First-principles data

| formula | symmetry | system | functional | result | expt. |
|---|---|---|---|---|---|
| chiolite Na<sub>5</sub>Al<sub>3</sub>F<sub>14</sub> | - | - | r²SCAN0 | calculated band gap 10.62 eV | - |
| lithium calcium hexafluoroaluminate (LiCAF) | - | - | B3LYP | calculated band gap 10.23 eV | band gap = 12.65 eV (single crystal, synchrotron VUV reflection and luminescence excitation spectra) |
| TlHgCl3 | Pnma | - | vdW-DF3-opt2 | energy of formation -0.93 eV/atom | - |
| kagome-staircase nickel orthovanadate | - | - | rev-vdW-DF2 | bulk modulus 138 GPa | bulk modulus = 139 GPa (kagome staircase, orthorhombic, 298 K, third-order Birch-Murnaghan fit, hydrostatic data up to 7.6 GPa, synchrotron powder XRD) |
| alpha-BIBO | - | - | revTPSS, Reuss's bound, as under hydrostatic pressure | bulk modulus 24 GPa | bulk modulus = 38 GPa (high-pressure powder XRD) |
| NiSO<sub>4</sub>·H<sub>2</sub>O | C2/c | - | optB88-vdW | elastic constant C33 100 GPa; elastic constant C44 37.5 GPa; elastic constant C66 22.5 GPa | - |
| geikielite (MgTiO3) | R-3 | - | RPBE, under hydrostatic pressure | bulk modulus 145 GPa | bulk modulus = 161 GPa (single crystal, high-pressure single-crystal X-ray diffraction) |
| KAsSe<sub>2</sub> | Cc | cell and ions relaxed in r2SCAN+rVV10 | HSE06 | calculated band gap 2.29 eV | - |